{"compound": "InPbSb", "space_group": "R3m, no. 160", "method": "DFT-HSE06", "theoretical bandgap energy [eV]": 0.0}
{"compound": "RbMnBiCl₆", "space_group": "P312, no. 149", "method": "r²SCAN0", "total magnetic moment per atom [μB/atom]": 0.6}
{"compound": "NiCu₄", "space_group": "P4₂/m, no. 84", "system": "at 12 GPa", "method": "optB88-vdW", "DOS within ~0.4 eV of EF [states/eV per atom]": 0.457}
{"compound": "Ga₇P₆Sb", "space_group": "R3m, no. 160", "method": "DFT-r2SCAN", "unit-cell parameter a [Å]": 3.922, "c-axis length [Å]": 67.40, "ρ [g/cm3]": 4.416, "average nearest-neighbour interatomic distance [Å]": 2.374}
{"compound": "TiTaNiAl₅", "space_group": "P4/mmm, no. 123", "method": "DFT-HSE06", "total magnetic moment per atom [μB/atom]": 0.3}
{"compound": "Zr2IrNiGe4", "space_group": "Pm", "system": "+1.5% uniaxial strain along [001]", "method": "DFT-r2SCAN", "V/N [A^3/atom]": 17}
{"compound": "NbV₅", "space_group": "Cmmm, no. 65", "system": "under biaxial strain of -1% in the (001) plane", "method": "DFT-r2SCAN", "V/N [A^3/atom]": 14}
{"compound": "montroydite (HgO)", "space_group": "Pnma, no. 62", "system": "+1.5% strain along [100], no Poisson relaxation", "method": "r²SCAN+rVV10", "theoretical bandgap energy [eV]": 1.3, "experiment": "unstrained HgO (Pnma): band gap 1.9 eV (powder)"}
{"compound": "Sc₆Co₂Ru₃", "space_group": "Immm, no. 71", "method": "DFT-PBEsol", "ΘD (elastic) [K]": 349.9}
{"compound": "Ba₃Sc₄O₉", "space_group": "R3̄, no. 148", "system": "biaxially strained by -3% in the (0001) plane, cell otherwise fixed", "method": "DFT-HSE06", "theoretical bandgap energy [eV]": 5.1}
{"compound": "CoAsO₄", "space_group": "C2/m, no. 12", "method": "DFT-HSE06", "theoretical minimum vertical band gap [eV]": 4.463}
{"compound": "Cs₂LiCrH₆", "space_group": "P3̄m1, no. 164", "system": "ferromagnetic (101̄0) planes stacked antiferromagnetically", "method": "DFT-r2SCAN", "V/N [A^3/atom]": 17}
{"compound": "C₄H₅IN₂O", "space_group": "P1̄, no. 2", "system": "biaxially strained by -4.5% in the (010) plane, cell otherwise fixed", "method": "HSE06+D3", "average nearest-neighbour interatomic distance [Å]": 1.239, "minimum distance from O to its nearest neighbors [Å]": 1.340, "maximum distance from O to its first-shell neighbors [Å]": 1.396}
{"compound": "SrIn", "space_group": "R-3m", "system": "started as R-3m", "method": "DFT-PBEsol", "elastic tensor component C13 [GPa]": 16.21, "elastic tensor component C33 [GPa]": 24.38, "elastic tensor component C44 [GPa]": 23.82, "polycrystalline Poisson's ratio ν (Hill average)": 0.246, "polycrystalline P-wave velocity [km s⁻¹]": 2.996, "speed of sound (shear waves, polycrystal) [km s⁻¹]": 1.740}
{"compound": "MgSc₂GeN₄", "space_group": "I4̄2m, no. 121", "system": "-1.5% strain along [100], no Poisson relaxation", "method": "DFT-r2SCAN", "energy relative to the unstrained structure [meV/atom]": 2.027, "uniaxial stress (tension positive) [GPa]": -2.921}
{"compound": "HfZrMn₃Ge₄", "space_group": "Fmm2, no. 42", "method": "PBEsol+DMFT", "theoretical bandgap energy [eV]": 0.0}